DFT results

In2AlGaSe4 (P1), +1.6% biaxial strain in the (001) plane / sX-LDA / theoretical smallest direct gap 1.069 eV
Sc2Se2Te (Immm), +1.5% biaxial strain in the (100) plane, other dimensions held / r2SCAN / mean distance to the nearest neighbour 2.745 Å / shortest distance from Se to its first shell of neighbours 2.699 Å / longest distance from Se to its first shell of neighbours 2.745 Å
AgCuSc2S4 (I-42m) / r²SCAN+D3(BJ) / theoretical band gap 1.6 eV
Sn₂Tl₂S₃ (#12) / PET-MAD-S 1.6 (machine-learned potential) / volume 27 Å³ per atom
ordered AlP₀.₅Sb₀.₅ (#122) / r2SCAN / volume 25 Å³ per atom
InYSSe (#160) / PET-OMat-S (machine-learned potential) / elastic constant C44 8.01 GPa / Poisson's ratio (Hill average) 0.279 / longitudinal speed of sound in a polycrystal 3.148 km/s / transverse speed of sound in a polycrystal 1.742 km/s / elastic Debye temperature 190.4 K
ordered CaAuAs₀.₂₅P₀.₇₅ (#44) / optB88-vdW / formation energy -0.9 eV per atom
Ti₂HfB₆ (#191), in the HfZr₂B₆ lattice / r2SCAN / resistivity from phonons at 300 K (in the basal plane) 9.838 μΩ cm / resistivity from phonons at 300 K (along c) 11.59 μΩ cm / electron-phonon coupling constant λ 0.144 / electrons' mean free path at 300 K 24.50 nm
AlCu₃Y₂ (#8) / r2SCAN / mean distance from the Al site to its 4 nearest neighbours 2.546 Å
CdRb₂F₂Cl₂ (#139) / HSE06 / lowest optical phonon at the zone centre (negative if imaginary) 52.82 cm⁻¹
CuPt₂NiCo₂ (#139) / PBEsol / volume 12 Å³ per atom
TaAs (#109), [001] axis strained uniaxially by +0.5% / PBEsol / energy relative to the unstrained cell 0.273 meV/atom / uniaxial stress, positive in tension 0.921 GPa
Mg₂BN₂Br (#15) / PBEsol+SOC / volume 15 Å³ per atom
Y₂O₂Se (#164), [112̄0] axis strained uniaxially by -1% / PBEsol / lowest optical phonon at the zone centre (negative if imaginary) 138.6 cm⁻¹ / mean lattice thermal conductivity at 300 K 15.15 W/(m K) / lattice thermal conductivity across the c axis at 300 K 15.73 W/(m K) / lattice thermal conductivity along the c axis at 300 K 13.97 W/(m K) / mean lattice thermal conductivity at 300 K with a single isotope of each element 15.79 W/(m K)
PS (#15), P = 1 GPa / LDA / volume 20 Å³ per atom [experimental value: PS (C2/c) at ambient pressure: volume = 23.57 Å³/atom (diffraction)]
Sc₂La₂Ge₂N (#139) / HSE06 / elastic constant C33 159.8 GPa / elastic constant C44 44.91 GPa / Poisson's ratio (Hill average) 0.222 / longitudinal speed of sound in a polycrystal 5.389 km/s / transverse speed of sound in a polycrystal 3.221 km/s / elastic Debye temperature 378.4 K
IrPt₃Si₂ (#115) / PBEsol / lowest optical phonon at the zone centre (negative if imaginary) 96.24 cm⁻¹ / resistivity from phonons at 300 K (in the basal plane) 2.662 μΩ cm / resistivity from phonons at 300 K (along c) 2.845 μΩ cm / electron-phonon coupling constant λ 0.095 / electrons' mean free path at 300 K 64.63 nm
Br₃F (#36) / PBEsol+D3 (remark: without LO-TO splitting) / highest zone-center phonon frequency 405 cm⁻¹
LiAlTe2O8 (C2/m) / MS-PBEl / mean electron effective mass 0.51 electron masses
Mg₂SiSe₄ (#121) / r²SCAN+SOC (remark: doubtful) / mean electron effective mass 0.90 electron masses
Bi₅Ti₂Se₁₂ (#12) / LDA / volume 26 Å³ per atom
HfS₃ (#11) / LDA / volume 19 Å³ per atom
Sn₂TlKBr₆ (#146) / HSE06 / theoretical band gap 3.1 eV
ordered In₀.₂Ga₀.₈P₀.₄As₀.₆ (#160) / PBEsol / transverse speed of sound in a polycrystal 2.892 km/s / elastic Debye temperature 338.0 K